| Formula | Space group | Functional | Mean atomic volume [Å^3/atom] | experiment |
|---|---|---|---|---|
| sodium ytterbium selenide (NaYbSe2) | R-3m, #166 | r2SCAN | 25.1 | volume = 24.67 Å³/atom (298 K, diffraction) |
| calcium rhodium antimonide (CaRh2Sb2) | P4/nmm, #129 | r2SCAN | 21.3 | - |
| ScNi4Cu intermetallic | F-43m, #216 | r2SCAN | 12.3 | - |
| lanthanum manganese germanide (LaMn3Ge2) | P63/mmc, #194 | r2SCAN | 19.2 | - |
| RbCdS3C3N3 | P21/c, #14 | r2SCAN | 22.1 | volume = 21.67 Å³/atom (diffraction) |
| Ta2Ni9Cu intermetallic | P4/mmm, #123 | r2SCAN | 11.6 | - |
| TiRhZn6 intermetallic | P-6m2, #187 | r2SCAN | 13.9 | - |
| LaScCu10 intermetallic | Pmmm, #47 | r2SCAN | 14.6 | - |
| Au3InGaSb | P21/m | r2SCAN | 20.6 | - |
| potassium thallium fluoride (K2TlF3) | C2/m, #12 | r2SCAN | 19.7 | - |
| Sr5IrAg intermetallic | C2/c, #15 | r2SCAN | 44.2 | - |
| calcium iron titanium nitride (CaFeTi2N4) | Cmcm, #63 | r2SCAN | 10.9 | - |
| MgPd6Zn intermetallic | P4/mmm, #123 | r2SCAN | 14.8 | - |
| nickel niobium antimonide (Ni2NbSb) | P63/mmc, #194 | r2SCAN | 14.9 | - |
| LaMg2Zn intermetallic | Cmcm, #63 | r2SCAN | 24.7 | - |
| Rh4Zn3In intermetallic | R-3m, #166 | r2SCAN | 14.1 | - |
| V4Al41 | F-43m | r2SCAN | 16.4 | - |
| lithium copper niobium oxide (LiCuNb2O6) | R3, #146 | r2SCAN | 10.8 | - |
| MnPd8Bi2 intermetallic | Immm, #71 | r2SCAN | 17.3 | - |
| Na2ThSnSe4 | P2/m | r2SCAN+rVV10 | 27.0 | - |
| Ti5CoNi4 intermetallic | P4/mmm, #123 | r2SCAN | 13.4 | - |
| LiTl2CrF6 | Fm-3m | r2SCAN+U | 13.8 | - |
| LaZn intermetallic | Pnma, #62 | r2SCAN | 26.3 | LaZn (Pm-3m): volume = 26.37 Å³/atom (diffraction) |
| La2AcPuO8 | P2/m | r2SCAN+U | 15.2 | - |
| LiCaBi | Pnma | r2SCAN+rVV10 | 25.6 | - |
| RuRb2I2Cl4 | C2/m, #12 | r2SCAN+rVV10 | 30.9 | - |
| V2NiRh3 | Cmmm | r2SCAN | 13.0 | - |
| PtBa6Sb2N | P21/c, #14 | r2SCAN+rVV10 | 36.8 | - |
| samarium chromium sulfide (SmCrS3) | Pnma, #62 | r2SCAN | 18.7 | - |
| gadolinium aluminum hydride (GdAlH6) | R-3m, #166 | r2SCAN | 8.6 | - |
| Y5PSe5 | C2/m, #12 | r2SCAN+rVV10 | 25.3 | - |
| Sc6CP2Se3 | C2/m, #12 | r2SCAN | 18.6 | - |